Simulation summary

According to CAM-B3LYP, BiCaO₆P (P312) has a calculated band gap of 6.06 eV.
According to CHGNet 0.3.0 (machine-learned potential), C₅Mo₃VW (Amm2) (-2% [001] uniaxial strain) has an average volume per atom of 10.2 Å3/atom.
According to HSE, NiTa2O6 (Cmmm) (remark: not the ground state; doubtful: it includes the strain energy of another functional's geometry) has a relative energy vs. P42/mnm ordering of 53.91 meV atom⁻¹.
At the GGA-PBEsol level, AgGdMg₂ (I4/mmm) shows a bulk elastic modulus of 52 GPa.
At the PBEsol+DMFT level, AgMnS₂ (R3m) shows a largest long-lived d-shell local moment in the paramagnetic state of 2.420 μB and a largest instantaneous d-electron local moment of 2.822 μB.
At the r²SCAN level, CInSc₂Sn (P4/mmm) shows an average volume per atom of 19.1 Å3/atom.
At the HSE level, PtN2 (Pa-3) (-1.5% biaxial strain in the (111) plane) shows an effective mass of electrons of 0.52 mₑ.
According to r²SCAN, AgInS2 (P3m1) (on the lattice of AgInSe2) (remark: doubtful: the average over energy may be far from the value at the Fermi level itself, and can even change the other way) has an electronic DOS in a window of about ±0.2 eV centered on the Fermi energy of 0.186 states/eV per atom.
According to r²SCAN, In3As2Sb (P-3m1) (-1.2% uniaxial strain along [0001]) has a length of lattice vector a of 4.080 Å, a lattice constant c of 10.26 Å, a D_calc of 6.917 g/cm³, an average nearest-neighbor distance ⟨d_NN⟩ of 2.859 Å, a smallest first-neighbour distance of antimony of 3.067 Å and a d_max from Sb to its first coordination shell of 3.067 Å.
At the mBEEF level, InAlNSb (P21/m) (remark: doubtful: it includes the strain energy of another functional's geometry) shows an E_form of -0.30 eV/atom.
According to SevenNet-l3i5 (machine-learned potential), MnTaTi (Imma) has an E_form of -0.22 eV/atom.
At the r²SCAN+D3(BJ) level, SSe₉Sn₃Zr₂ (P3m1) (+3% [112̄0] uniaxial strain) shows a strain energy per atom of 7.071 meV atom⁻¹ and a σ (uniaxial, tension positive) of 2.897 GPa.
According to rVV10, C₁₆H₁₀CdN₄O₂ (P1̄) has a directionally averaged hole effective mass (harmonic mean) of 2.476 mₑ, a G_VRH of 7.15 GPa, a Hill Young's modulus E_H of 19.10 GPa and a Poisson's ratio from the Hill-averaged bulk and shear moduli of 0.335.
At the PBEsol+SOC level, CoGeTi (P6̄2m) (external pressure of 10 GPa) shows an electronic DOS in a window of about ±0.2 eV centered on the Fermi energy of 0.829 states/eV per atom and a largest single-atom μ_orb (magnitude) of 0.011 μB.
According to PET-OMAD-S (machine-learned potential), Au₂C₃S₃ (P1̄) has an average volume per atom of 17.7 Å3/atom.
At the LAK level, Al₈Ir (I4/mmm) (external pressure of 5 GPa) shows an electronic DOS in a window of about ±0.2 eV centered on the Fermi energy of 0.394 states/eV per atom.
According to PBE0-1/3, Ag₅ClSe₂ (C2/m) has a calculated lowest direct band-gap energy E_dir of 3.629 eV.
According to WC, IrMnMoTa (F4̄3m) has a total magnetic moment per atom of 0.74 Bohr magnetons per atom.
According to GGA-PBEsol, Co₃FeZn₄ (P4/mmm) (biaxially strained by -1.5% in the (001) plane) has a total magnetic moment per atom of 0.72 Bohr magnetons per atom.
At the r²SCAN level, CdO₄SnZn (Pmma) (-3% [001] uniaxial strain) shows a length of lattice vector a of 6.262 Å, a b-axis length of 3.292 Å, a lattice constant c of 8.698 Å, a D_calc of 6.677 g/cm³, an average nearest-neighbor distance ⟨d_NN⟩ of 2.029 Å and a smallest first-neighbour distance of tin of 1.969 Å.
According to SevenNet-0 (machine-learned potential), Ni₃Pt₄Si₄V (Pm) has a G_VRH of 28.32 GPa, a Hill Young's modulus E_H of 80.90 GPa, a Poisson's ratio from the Hill-averaged bulk and shear moduli of 0.428, a longitudinal sound velocity v_l (polycrystalline) of 4.390 km/s, an isotropic aggregate V_S of 1.554 km/s and a θ_D^el of 222.4 K.
At the WC level, AgNi (P4/mmm) shows an average volume per atom of 13.6 Å3/atom.
According to r²SCAN, RuP (Pnma) has a length of lattice vector a of 5.525 Å, a b-axis length of 3.173 Å, a lattice constant c of 6.148 Å, a D_calc of 8.137 g/cm³, an average nearest-neighbor distance ⟨d_NN⟩ of 2.326 Å and a smallest first-neighbour distance of phosphorus of 2.326 Å. Experimentally, RuP (Pnma) has a = 5.524, c = 6.128 Å (orthorhombic Pnma, 300 K, powder XRD, on the paper's own axes) and a density of 8.194 g/cm³ (x-ray).
At the r²SCAN level, Ag₂Se₂SiTe₂Zn (C2) (under uniaxial strain of +2% in the [100] direction, other dimensions fixed) shows an average nearest-neighbor distance ⟨d_NN⟩ of 2.490 Å, a smallest first-neighbour distance of silver of 2.682 Å and a d_max from Ag to its first coordination shell of 2.779 Å.
According to r²SCAN+D3(BJ), Al₃InSe₄ (P6₃mc) (in the InAl₃Te₄ lattice) has an average nearest-neighbor distance ⟨d_NN⟩ of 2.599 Å and an average distance from the Se site to its 3 nearest neighbors of 2.599 Å.
According to GGA-PBEsol, MoAs (P63/mmc) has a θ_D^el of 478.8 K.
At the PBEsol+SOC level, MnNi₇ (Fm3̄m) shows an electronic DOS in a window of about ±0.2 eV centered on the Fermi energy of 1.234 states/eV per atom, a highest spin moment of any atom of 3.163 μB and a largest single-atom μ_orb (magnitude) of 0.063 μB.
At the HSEsol level, D019 Co₃W (biaxially strained by -2.4% in the (0001) plane) (remark: doubtful) shows a strain energy per atom of 30.66 meV atom⁻¹ and an average in-plane stress (tensile positive) of -19.33 GPa.
According to SOGGA11, ZrTi3Co2Ni2Ge4 (Pm) (at 6 GPa) has an electronic DOS in a window of about ±0.4 eV centered on the Fermi energy of 0.733 states/eV per atom.
At the GGA-PBEsol level, FeRu₂ (P2₁/m) shows an average volume per atom of 12.5 Å3/atom.
According to rev-vdW-DF2, Mo₂S₈SnTi (P2/m) (external pressure of 4 GPa) has an electronic DOS in a window of about ±0.4 eV centered on the Fermi energy of 0.360 states/eV per atom.
At the r²SCAN-L level, AgCu₂Ir₃ (P3m1) shows an electronic DOS in a window of about ±0.2 eV centered on the Fermi energy of 0.839 states/eV per atom.